optB88-vdW run on SnMoS4 (tin molybdenum sulfide), freestanding sheet finished: density of states within about 0.2 eV of the Fermi energy = 0.400 states/eV per atom
MACE-MPA-0 (machine-learned potential) run on SnHfSi2O8 [#119], +1% biaxial strain parallel to (110) finished: average volume per atom = 11.1 Å3/atom
GGA-PBEsol run on ordered Ga0.25Al0.75As [#164], -2.4% biaxial strain parallel to (11-20) finished: density of states within about 0.2 eV of the Fermi energy = 0.283 states/eV per atom, energy difference ΔE with respect to the unstrained lattice = 8.808 meV per atom, average in-plane stress (σxx + σyy)/2 (tensile > 0) = -3.303 GPa
r²SCAN run on calcite-type gallium borate [#167] (remark: without LO-TO splitting) finished: highest-frequency Γ mode without LO–TO splitting = 1251 cm⁻¹
r²SCAN run on Ti5MoN6 (titanium molybdenum nitride) [#12], under uniaxial strain of -2.4% in the [001] direction finished: longest Mo bond length in the first coordination shell = 2.175 Å, avg. transverse strain εT = 0.654 %
GGA-PBE run on Au-Cu-Sn compound Au2CuSn [#156] finished: average volume per atom = 19.1 Å3/atom
r²SCAN run on KNa2CuO2 (potassium sodium copper oxide) [#107] finished: elastic tensor component C33 = 56.27 GPa, elastic tensor component C44 = 0.35 GPa, νH = 0.421
WC run on ordered Sn0.5Ge0.5Se [#166] finished: average volume per atom = 24.6 Å3/atom
RPBE run on Li-La-In compound LiLaIn6 [#123] (remark: doubtful: it includes the strain energy of another functional's geometry) finished: ΔHf = -0.24 eV atom⁻¹
PET-OMat-S (machine-learned potential) run on HfCo6SiGe5 [#183] finished: lowest optical phonon frequency at Γ (imaginary shown as negative) = -115.1 cm⁻¹
PET-OMAD-S+D3(BJ) (machine-learned potential) run on Hf2ZrTiO8 (hafnium zirconium titanium oxide) [#25], under an applied pressure of 3 GPa finished: average volume per atom = 10.3 Å3/atom
WC run on Pt7Ge2Si2 [#156] (remark: doubtful: it includes the strain energy of another functional's geometry) finished: ΔHf = -0.44 eV atom⁻¹
MACE-MPA-0 (machine-learned potential) run on Ba3HfTi2O9 (barium hafnium titanium oxide) [#38], under uniaxial strain of +1% in the [001] direction finished: average volume per atom = 14.0 Å3/atom
rev-vdW-DF2 run on NbWTe4 (niobium tungsten telluride) [#187], under uniaxial strain of +1% in the [1-100] direction finished: density of states within about 0.2 eV of the Fermi energy = 0.578 states/eV per atom, energy difference ΔE with respect to the unstrained lattice = 0.717 meV per atom, tension-positive uniaxial stress = 1.005 GPa
r²SCAN run on rock-salt ScN [Fm-3m] finished: Hill-averaged shear modulus GH = 167.8 GPa, isotropic Young's modulus in the Voigt–Reuss–Hill (VRH) scheme = 399.1 GPa, elastic tensor component C11 = 419.3 GPa, elastic tensor component C12 = 111.0 GPa, elastic tensor component C44 = 177.7 GPa
LDA run on SC16 aluminum arsenide finished: calculated smallest valence-to-conduction band gap at the same k-point = 0.365 eV [expt.: AlAs (zincblende, F-43m): smallest direct gap 3.02 eV (300 K, earlier measurement quoted from literature)]